First-principles data

Q: What does DFT-LDA give for Sb substituting for S in a sheet of MoS2 (12.5% Sb) (remark: doubtful)?
A: The net spin magnetisation per cell is 0.001 Bohr magnetons and the max. atomic spin moment ms is 0.000 Bohr magnetons.

Task: estimate the DFT (PBEsol) result for the (11-20) surface of NiAs-type CrSb in P63/mmc (3.9 Å film).
Answer: density of electronic states g(E) within roughly 0.2 eV on either side of the Fermi level 0.451 states/eV per atom, spin polarization ratio near the Fermi energy 72.98 % and max. atomic spin moment ms 3.133 Bohr magnetons

Q: What does optB88-vdW give for the (001) surface of C54 TiGe2 in Fddd (11.0 Å film) (remark: doubtful: it includes the strain energy of another functional's geometry)?
A: The E_surf is 1.54 J m⁻².

Task: estimate the DFT (PBEsol) result for Mn2ZnAl in P4/mmm, #123.
Answer: density of electronic states g(E) within roughly 0.2 eV on either side of the Fermi level 0.684 states/eV per atom, Fermi-surface average of vF 3.711 10⁵ m/s, spin polarization ratio near the Fermi energy -46.77 % and max. atomic spin moment ms 2.456 Bohr magnetons

Q: What does DFT (PBE) give for the (11-20) surface of Ti3Pt3Ge2Si in P3m1, #156 (film 4.2 angstroms in thickness)?
A: The mean nearest-neighbour (NN) spacing is 2.463 Å, the height difference between the highest and lowest nuclei in the film is 2.511 Å and the separation of the closest pair of atoms is 2.373 Å.

Q: What does DFT (PBEsol) give for the (110) surface of diamond cubic silicon in Fd-3m, #227 (11.5 Å thick hydrogen-passivated film)?
A: The electron affinity χ is 3.79 eV.

Task: estimate the HSE06@PBE result for the (100) surface of ordered Ge0.8Si0.2 in C2/m, #12 (11.5 Å thick hydrogen-passivated film).
Answer: ionization potential (IP) 4.95 eV

Task: estimate the DFT-LDA result for the (010) surface of ordered GeS0.5Se0.5 in Cm, #8 (film 9.6 angstroms in thickness).
Answer: ionization potential (IP) 5.07 eV
Measurements on GeS0.5Se0.5 (alloy, Pnma) find an ionisation energy of 5.6 eV (XPS).

Task: estimate the r2SCAN+rVV10+SOC result for Pb4SeSTe2 in P4/mmm, #123 (remark: doubtful: it includes the strain energy of another functional's geometry).
Answer: E_mix (ref. Pb2SeTe and Pb2STe, both P4/mmm) 1.709 meV atom⁻¹

Task: estimate the MACE-MPA-0 (machine-learned potential) result for a neutral As-on-Sb antisite (site 3 of 3) in Al2AsSb in P3m1 (48-atom cell, from the pure elements).
Answer: E_form -0.67 eV

Task: estimate the DFT (PBE) result for a neutral Hf vacancy in monoclinic HfO2 in P21/c (24-atom cell) (remark: doubtful: the moment doesn't fit the electron count, so bands are partly filled on this k-mesh).
Answer: net spin magnetisation per cell 2.135 Bohr magnetons and max. atomic spin moment ms 0.676 Bohr magnetons

Q: What does HSE06+D3(BJ) give for 3C-SiC in F-43m?
A: The calculated lowest direct bandgap is 5.747 eV.
As measured, it has a smallest direct gap of 6.0 eV (3C, 298 K).

Task: estimate the DFT (PBEsol) result for the (110) surface of Ta in Im-3m (9.3 Å film).
Answer: mean nearest-neighbour (NN) spacing 2.761 Å, height difference between the highest and lowest nuclei in the film 6.761 Å and separation of the closest pair of atoms 2.761 Å

Q: What does r2SCAN+rVV10 give for the point defect Ga_Ge in GeSb2STe3 in R3m, #160 (1-in-4 replacement)?
A: The substitutional energy is -0.20 eV.

Q: What does DFT (PBEsol) give for a sheet of Hf2ZrSe6?
A: The ionization potential (IP) is 5.48 eV.

Task: estimate the rev-vdW-DF2 result for the neutral point defect V_S in CoSO in P3m1, #156 (27-atom simulation cell).
Answer: net spin magnetisation per cell 3.617 Bohr magnetons and max. atomic spin moment ms 0.541 Bohr magnetons